Simulation summary

We ran r2SCAN+SOC on tin on the titanium site (Sn(Ti)) (site 2 of 3) in Ti3Pb2SrO9 (space group Pm, No. 6) (1 out of 6) and found that its substitutional energy is 5.04 eV.
We ran rev-vdW-DF2 on Janus SnSSe (space group P3m1, No. 156) and found that its lattice parameter a is 3.777 Å and its lattice parameter c is 5.982 Å.
When cadmium on the bismuth site (Cd(Bi)) (3-fold site) in laitakarite (Bi4Se3) (1 out of 16) is calculated with r2SCAN+rVV10+SOC (remark: doubtful: it includes the strain energy of another functional's geometry), the substitutional energy is 0.78 eV.
When GaIn3Pb2O8 (space group R-3m, No. 166) is calculated with LDA (remark: doubtful: it includes the strain energy of another functional's geometry), the formation energy referenced to the Fd-3m phases of PbIn2O4 and PbGa2O4 is -11.26 meV/atom.
When ZrBi3Na3S8 (space group R-3m, No. 166) is calculated with r2SCAN+rVV10 (remark: doubtful: it includes the strain energy of another functional's geometry), the formation energy is -1.13 eV/atom.
In the lab, CeO2 (Fm-3m) shows an ionisation energy of 7.7 eV (film, (111) face, photoelectron spectroscopy). When the (111) facet of fluorite ceria (slab thickness = 9.3 Å) is calculated with r2SCAN+D4, the IP is 6.56 eV.
When selenium on the oxygen site (Se(O)) in disilicon dinitride oxide (space group Cmc21, No. 36) (1 out of 12) is calculated with MACE-MPA-0 (machine-learned potential), the substitutional energy is 5.39 eV.
When CdPbSn2Be2Se6 (space group Pm) is calculated with PET-OMat-S (machine-learned potential), the VRH shear modulus G is 11.13 GPa, the VRH Young's modulus is 29.48 GPa, the highest zone-center phonon frequency of the computed cell is 510.5 cm-1, the formation energy referenced to the P21/m phases of PbSnBeSe3 and CdSnBeSe3 is 3.519 meV/atom, the Poisson's ratio from the Hill-averaged bulk and shear moduli is 0.324 and the polycrystalline P-wave velocity is 2.837 km/s.
When Re substituting for Al (4-fold site) in theta-Al2O3 (space group C2/m) (6.25% Re) is calculated with PBEsol, the total spin moment m_s of the cell is 2 μB and the max. atomic spin moment m_s is 1.023 μB.
When a neutral Ta-on-W antisite (6-fold site) in TaW2MoAs6 (space group Cm) (30-atom cell, from the pure elements) is calculated with PBEsol, the E_f is -0.54 eV.
We ran PBEsol on In3AlSb3As (space group Amm2) and found that its volume per atom is 31.6 Å³ per atom.
When the (100) facet of La2NBi (space group P4/nmm, No. 129) (slab thickness = 11.9 Å) is calculated with BEEF-vdW, the workfunction is 3.10 eV.